Calculated properties

When Cs2TiGe3O9 (P63/m) is measured, the volume is 15.46 Å³/atom (diffraction). When Cs2TiGe3O9 (P63/m) is calculated with r²SCANh, the cell volume per atom is 15.6 Å^3/atom.
We ran r²SCAN+U on Mg3CoO4 (R-3m) and found that its density is 4.33 g cm⁻³ and its decomposition energy ΔEd (compound minus competing phases) is 6 meV/atom.
We ran r²SCAN+rVV10 on H2TeO4 (P2_1/c) and found that its formation enthalpy is -1.05 eV per atom.
We ran DFT-PBE on TaReGe (tantalum rhenium germanide) (Pnma) and found that its formation enthalpy is -0.09 eV per atom.
We ran DFT-r2SCAN on Na4NiO4 (sodium nickel oxide) (Cmcm) and found that its net spin moment is 0.00 μ_B/atom.
We ran r²SCAN+U on huntite-type NdFe3B4O12 and found that its density is 4.45 g cm⁻³ and its decomposition energy ΔEd (compound minus competing phases) is 15 meV/atom.
When Cs2NaInBi2 intermetallic (Ibam) is calculated with DFT-PBE, the cell volume per atom is 43.2 Å^3/atom.
When TlCuC2N2 (Immm) is calculated with DFT-r2SCAN, the cell volume per atom is 20.5 Å^3/atom.
When CaMn2Sb2 (calcium manganese antimonide) (P-3m1) is calculated with DFT-HSE06, the net spin moment is 0.00 μ_B/atom.
When Na2K3Se4I (R-3m) is calculated with DFT-HSE06, the calculated energy band gap is 1.97 eV.
When Mn3O6H2 (C2) is calculated with r²SCAN+U, the formation enthalpy is -1.72 eV per atom.
When ZnVO3 (zinc vanadium oxide) (Cmcm) is calculated with DFT-HSE06, the calculated energy band gap is 3.88 eV.
When BiAs (R3m) is calculated with DFT-HSE06, the calculated energy band gap is 0.00 eV.
We ran DFT-r2SCAN on Li3InCl6 (lithium indium chloride) (C2) and found that its formation enthalpy is -1.79 eV per atom.
We ran r²SCAN+U on LiCoF6 (R-3) and found that its calculated lowest direct bandgap is 1.27 eV.
When RbAuSe (rubidium gold selenide) (Cmcm) is calculated with DFT-r2SCAN, the ε∞ (r2SCAN) is 4.58.
When LiYZr2O6 (lithium yttrium zirconium oxide) (Pmn2_1) is calculated with DFT-HSE06, the calculated energy band gap is 5.44 eV.
When LiNiF4 (lithium nickel fluoride) (P2_1/c) (element: Li) is calculated with DFT-r2SCAN, the energy relative to competing phases after complete removal of lithium is 27 meV/atom.
We ran DFT-HSE06 on Na2Mn3Cl8 (sodium manganese chloride) (R-3m) and found that its maximum on-site magnetic moment is 4.51 Bohr magnetons, its μ_0M_s is 0.18 T and its E(lowest non-FM order) − E(FM) is -1 meV per magnetic atom.
We ran r²SCAN+rVV10 on TcBr3 (technetium bromide) (Fddd) and found that its maximum on-site magnetic moment is 1.53 Bohr magnetons, its μ_0M_s is 0.22 T, its Fermi-level spin polarization magnitude is 100 % and its E(lowest non-FM order) − E(FM) is 0.0 meV per magnetic atom.
We ran DFT-r2SCAN on K2Ni2SnC4N4 (Fmm2) and found that its formation enthalpy is -0.14 eV per atom.
We ran DFT-r2SCAN on WCoP (tungsten cobalt phosphide) (Pnma) and found that its density is 12.68 g cm⁻³, its decomposition energy ΔEd (compound minus competing phases) is 3 meV/atom, its E_coh per atom is 5.73 eV per atom and its electronic density of states at the Fermi level N(EF) is 0.37 per eV per atom.
When Nb2Mo2O11 (Imm2) is calculated with DFT-HSE06, the calculated lowest direct bandgap is 4.07 eV.
We ran r²SCAN+rVV10 on Tl3PbF5 (thallium lead fluoride) (P4/nmm) and found that its formation enthalpy is -2.08 eV per atom.